Calculated properties

Formula	Space group	Case	Method	Remark	Result	lab value
Sr2SeTe	R3m	-	HSE06	-	computed band gap 2.60 eV	-
MgSc3O	Pm-3m	strained +1.5% in shear between [110] and [001]	HSE06	-	computed band gap 0.00 eV	-
RbCsCaH4	I4mm	-	PET-MAD-S 1.6 (machine-learned potential)	-	lowest optical phonon at the zone centre (negative if imaginary) 55.97 cm⁻¹	-
In2AlP2As	I-4m2	+1.6% biaxial strain in the (001) plane, other dimensions held	GFN1-xTB (tight binding)	-	energy relative to the unstrained cell 5.491 meV/atom; mean in-plane stress, positive in tension 2.144 GPa	-
Ba4MgZn3Al2	Cm	-	LDA	-	volume 27.7 Å³ per atom	-
tantalum(IV) telluride	R3m	-	LDA	without LO-TO splitting	top optical phonon 201 cm⁻¹	-
Cs2TaBiO6	Fm-3m	-	HSE06	doubtful	computed smallest direct gap 0.925 eV	-
CdHgZn2Te4	Cm	-	SevenNet-0 (machine-learned potential)	-	volume 32.8 Å³ per atom	-
Mg3Se2Te	Imm2	-	PET-MAD-S 1.6 (machine-learned potential)	-	shear modulus (Hill average) 15.96 GPa; Young's modulus (Hill average) 42.64 GPa; Poisson's ratio (Hill average) 0.336; longitudinal speed of sound in a polycrystal 4.319 km/s; transverse speed of sound in a polycrystal 2.147 km/s; elastic Debye temperature 234.4 K	-
Zr3TiSe2Te6	P2/m	under biaxial strain of -1% in the (001) plane	HSE06+D3(BJ)	-	volume 25.7 Å³ per atom	-
rock-salt CaO	Fm-3m	-	HSE06	-	computed smallest direct gap 5.683 eV	smallest direct gap = 6.88 eV (NaCl type, single crystal, 2 K, direct gap at X point)
Ga3Al2N5	I-4m2	-	mBEEF	-	computed band gap 2.98 eV	Al0.4Ga0.6N (alloy, wurtzite, P63mc): band gap = 4.22 eV (film, 295 K, optical transmission)